[PBEsol] ScPb2TaS6 (Fm-3m): volume = 22.7 Å³ per atom
[HSE03] TiO2 (P3221): calculated band-gap energy = 4.72 eV; vs experiment: TiO2 (anatase, I41/amd): band gap 3.26 eV
[AM05] cubic Pt (No. 225): density of electronic states g(E) within roughly 0.2 eV on either side of the Fermi level = 1.749 states/eV per atom, Fermi velocity averaged over the Fermi surface = 4.415 10⁵ m/s
[r²SCAN] orthorhombic PtPdSi2 (No. 31), +3% biaxial strain parallel to (001): unit cell dimension a = 3.671 Å, b lattice parameter = 5.747 Å, cell length c = 5.847 Å, crystallographic density Dx = 9.632 g/cm^3, mean nearest-neighbour distance = 2.434 Å, minimum distance from Pd to its nearest neighbors = 2.421 Å
[optB88-vdW] orthorhombic Mo2SSe3 (No. 31) (remark: doubtful): average electron effective mass = 0.61 mₑ
[r2SCAN+rVV10] In7GaZrSe7 (P3m1): crystallographic density Dx = 5.524 g/cm^3, mean nearest-neighbour distance = 2.628 Å, unit cell dimension a = 3.861 Å, cell length c = 35.34 Å, average distance from the Zr site to its 3 nearest neighbors = 2.670 Å
[PBEsol] trigonal ReTiW2S8 (No. 156), +1% strain applied along the [11-20] axis (remark: doubtful): density of electronic states g(E) within roughly 0.4 eV on either side of the Fermi level = 0.305 states/eV per atom, largest on-site spin moment = 0.000 μB
[PBE] orthorhombic MnMgF4 (No. 65): unit cell dimension a = 6.827 Å, b lattice parameter = 6.848 Å, cell length c = 3.195 Å, crystallographic density Dx = 3.451 g/cm^3, mean nearest-neighbour distance = 2.039 Å
[HSE06@PBE] InGaSeTe (R3m), -2.4% biaxial strain in the (0001) plane: calculated direct band gap = 1.437 eV
[PBE] In2Al5BN8 (P3m1), at 1.5 GPa: unit cell dimension a = 3.168 Å, cell length c = 20.70 Å, crystallographic density Dx = 4.497 g/cm^3, mean nearest-neighbour distance = 1.858 Å, minimum distance from N to its nearest neighbors = 1.493 Å, longest center-to-vertex distance in the N coordination polyhedron = 2.076 Å
[PBEsol] bct Sn (I4/mmm): volume = 26.2 Å³ per atom; vs experiment: volume 29.51 Å³/atom (diffraction)
[r2SCAN+D3(BJ)] tetragonal Hf2CSe2 (No. 139), in the unit cell of Hf2CS2 (remark: doubtful): density of electronic states g(E) within roughly 0.2 eV on either side of the Fermi level = 0.088 states/eV per atom
[PBEsol] orthorhombic GaAu2Sb (No. 31), in the unit cell of Pt2GaSb: mean nearest-neighbour distance = 2.644 Å, mean radius of the first coordination shell around the gold site = 2.788 Å
[PBE] trigonal PbGe2Te3 (No. 164), -0.5% biaxial strain parallel to (0001): perpendicular strain ε⊥ along the (0001) normal = 0.415 %
[rSCAN] FeGa2S4, sheet, +2.25% biaxial strain in its plane: net spin moment = 0.57 Bohr magnetons per atom
[LDA] tetragonal SnCdTl2Te4 (No. 121), +1.5% strain applied along the [110] axis (remark: doubtful): average electron effective mass = 0.17 mₑ
[LDA] hexagonal close-packed Al: bulk modulus = 81 GPa; vs experiment: Al (Fm-3m): bulk modulus 70 GPa (typical value)
[PBEsol] orthorhombic Ni8PtFe3 (No. 47), -1.5% biaxial strain parallel to (001): density of electronic states g(E) within roughly 0.4 eV on either side of the Fermi level = 0.912 states/eV per atom, degree of spin polarisation around EF = -54.82 %, largest on-site spin moment = 2.853 μB, strain-induced change in total energy = 4.690 meV/atom, average in-plane stress (σxx + σyy)/2 (tensile > 0) = -4.580 GPa
[PBE] trigonal In2YN3 (No. 164): formation enthalpy = -0.35 eV/atom
[r²SCAN] hexagonal TaC (No. 194), initialized in the NiAs-type phase: formation enthalpy = -0.39 eV/atom; vs experiment: TaC (Fm-3m): formation enthalpy -144.7 kJ/mol (298 K)
[PBEsol] monoclinic Pb2SiGe3 (No. 8), ε = +3.6% along [001], all other strain components zero: density of electronic states g(E) within roughly 0.2 eV on either side of the Fermi level = 0.124 states/eV per atom, strain-induced change in total energy = 7.851 meV/atom, applied uniaxial stress (σ > 0 for tension) = 2.543 GPa
[optB88-vdW] cubic Cr2NiO4, +1.5% biaxial strain parallel to (001): density of electronic states g(E) within roughly 0.4 eV on either side of the Fermi level = 0.487 states/eV per atom, degree of spin polarisation around EF = 98.96 %, largest on-site spin moment = 2.628 μB; vs experiment: unstrained Cr2NiO4 (Fddd): ordered moment 1.83 μB (for Ni, 2 K, neutron powder diffraction)
[PBEsol] cubic NiTi2 (No. 227), at p = 1.5 GPa (remark: doubtful: the average over energy may be far from the value at the Fermi level itself, and can even change the other way): density of electronic states g(E) within roughly 0.4 eV on either side of the Fermi level = 1.456 states/eV per atom
[PBEsol] GeSi2O6 (C2), +1.2% uniaxial strain along [001]: volume = 13.1 Å³ per atom
[WC] alpha-NaOH (Cmcm), -1% uniaxial strain along [100]: average electron effective mass = 0.49 mₑ
[PBE] orthorhombic Ir3VZr2Si3 (No. 38): net spin moment = 0.16 Bohr magnetons per atom
[PBE] hexagonal VRbCl3 (No. 194): average electron effective mass = 1.28 mₑ
[LDA] rhombohedral HfCd2GeO6 (No. 146): formation enthalpy = -2.40 eV/atom
[MACE-MPA-0 (machine-learned potential)] YAu2 (I4/mmm): volume = 21.5 Å³ per atom
[PBE+D3(BJ)] NbSnS4 (P-3m1): density of electronic states g(E) within roughly 0.2 eV on either side of the Fermi level = 0.370 states/eV per atom, G_Hill = 29.34 GPa, VRH Young's modulus = 71.79 GPa, C11 = 146.6 GPa, C12 = 36.35 GPa, C13 = 13.34 GPa
[WC] cubic Al2IrLi (No. 225): density of electronic states g(E) within roughly 0.2 eV on either side of the Fermi level = 0.388 states/eV per atom, Fermi velocity averaged over the Fermi surface = 7.803 10⁵ m/s
[PBE+D3(BJ)] orthorhombic SbSI (No. 62), +2% biaxial strain parallel to (001), zero out-of-plane strain: strain-induced change in total energy = 3.898 meV/atom, average in-plane stress (σxx + σyy)/2 (tensile > 0) = 1.052 GPa